Computed values

Crystal, Space group, Case, Theory, Remark, Volume per atom [Å^3/atom], measured
Sb4GaN4As, I-4m2, -, PBEsol, -, 18, -
Nb3Ru5Ni4, "Pmmm, orthorhombic", -, PET-MAD-S 1.6 (machine-learned potential), -, 13, -
ordered PtS0.2Se1.6Te0.2, "P3m1, trigonal", +1% biaxial strain parallel to (0001), rev-vdW-DF2, -, 21, -
C4H6N4O3S2, "P-1, triclinic", -1% biaxial strain parallel to (100), r2SCAN+D3(BJ), -, 10, "unstrained C4H6N4O3S2 (P-1): volume 10.81 Å³/atom (100 K, diffraction)"
ordered Cd0.6Mg0.4Te, "R3m, rhombohedral", +0.8% biaxial strain parallel to (0001), PBEsol, -, 34, -
InGa4AlN6, "Pmm2, orthorhombic", -, r2SCAN, -, 12, -
C5H4N2O3Se2, "P-1, triclinic", pressurized to 6 GPa, HSE06+D3, -, 10, -
In3AuSb4, "P4/mmm, tetragonal", -, PET-MAD-S 1.6 (machine-learned potential), -, 27, -
HfAg, "P4/nmm, tetragonal", -, rMS-RPBEl, -, 19, -
HfZr2STe5, "Cm, monoclinic", -1% biaxial strain parallel to (001), r2SCAN+D3(BJ), -, 29, -
ordered Cs1.5K0.5AgAs, "Pm, monoclinic", -, PET-MAD-S 1.6+D3(BJ) (machine-learned potential), -, 34, -
Ti2WAl2, "C2/m, monoclinic", +1.2% biaxial strain parallel to (001), PET-OMat-S (machine-learned potential), -, 16, -
CsScZnF6, "P312, trigonal", -, SevenNet-0 (machine-learned potential), -, 19, -
post-perovskite MgGeO3, Cmcm, -, HSE06, -, 9, "MgGeO3 (C2/c): volume 10.88 Å³/atom (293 K, diffraction)"
zirconium monotelluride, "I41md, tetragonal", -, r2SCAN, doubtful, 24, ZrTe (P-6m2): volume 23.63 Å³/atom (diffraction)
Zn2AlNO2, Cmc21, -, r2SCAN, -, 11, -
MgBeZn2Se4, "I-42m, tetragonal", -, MACE-MPA-0 (machine-learned potential), -, 23, -
Ba2NCl, "R-3m, rhombohedral", -, PBEsol, -, 27, -
C6H10Cl4N4Pt, "P-1, triclinic", -, rVV10, -, 12, "volume 12.15 Å³/atom (293 K, diffraction)"
Hf2IrSi2, "C2/m, monoclinic", -, MACE-MPA-0 (machine-learned potential), -, 17, -
Ba2GaSn2, "Cmc21, orthorhombic", -, PET-MAD-S 1.6 (machine-learned potential), -, 37, -
AlB2-type HfB2, P6/mmm, +3% uniaxial strain along [1-100], r2SCAN-L, -, 10, unstrained HfB2 (P6/mmm): volume 9.90 Å³/atom (diffraction)
LiLa2FeO6, "R-3, rhombohedral", -, HSE06, not the ground state, 11, -
SrSnZr2O6, "R3, rhombohedral", -, SCAN, -, 16, -